DFT-r2SCAN predicts that LiSc₂O₃ (space group Immm) has a shear modulus of elasticity of 111 GPa and an elastic modulus (E) of 270 GPa. DFT-r2SCAN predicts that ordered Mg₁.₅Zn₀.₅Ni (space group Fd3̄m) has a shear modulus of elasticity of 41 GPa and an elastic modulus (E) of 105 GPa. rev-vdW-DF2 predicts that Pd₂PtAg (space group Pmmm) has an E_form of -0.01 eV/atom. r2SCAN+DMFT at 600 K with no U on the anions, paramagnetic, at long wavelengths predicts that Li₄Ni₃Sn₃Sb₂O₁₆ (space group Cm) has a long-wavelength refractive index from DMFT of 2.019. DFT-r2SCAN gives Sr4TlSn3 (space group Pmm2) an E_form of -0.74 eV/atom. DFT-r2SCAN predicts that BaTiN₂ (space group P4/nmm) has a calculated band gap of 1.00 eV. r2SCAN+rVV10 gives LiMg₂GaSe₄ (space group I4̄2m) an average volume per atom of 24.6 Å3/atom. DFT-HSE06 gives alpha-NaVO3 (space group C2/c) a calculated smallest valence-to-conduction band separation at the same k-point of 4.88 eV. When it is measured, the band gap is 3.1 eV (powder, 295 K, diffuse reflectance). DFT-r2SCAN predicts that the CaNi₂Zn₃(303̄1) surface (space group P6/mmm) (without spin polarization) has a surface energy γ of 1.33 J m-2. anisotropic Eliashberg theory in r2SCAN gives Al2Ti5N3 (space group R-3m) a Tc (anisotropic Eliashberg, r2SCAN, any SOC correction included) of 3.4 K. r2SCAN+rVV10 predicts that the (11-26) surface of MgHg2Cd2Te5 (space group R3m) (remark: perhaps lowered by a distortion) has a surface energy γ of 0.41 J m-2. r2SCAN+rVV10 gives the AgHg₂InTe₄(001) surface (space group I4̄2m) an ionisation energy of 5.26 eV. r2SCANh gives LiCN (space group Pnma) an average volume per atom of 17.4 Å3/atom. In the lab, it shows a volume of 17.69 Å³/atom (diffraction). DFT-r2SCAN gives Pd₇Ag (space group Fm3̄m) a shear modulus of elasticity of 53 GPa and an elastic modulus (E) of 145 GPa. r2SCAN+rVV10 predicts that Zn₃In₂S₆ (space group P3m1) has a shear modulus of elasticity of 26 GPa and an elastic modulus (E) of 68 GPa. DFT-PBEsol gives BaMn₂O(PO₄)₂ (space group C2) a mean linear thermal expansion coefficient at 300 K (full QHA, PBEsol) of 7.0 ppm/K and a fraction of the positive contribution to thermal expansion canceled by modes with negative Grüneisen parameters at 300 K (PBEsol) of 9 %.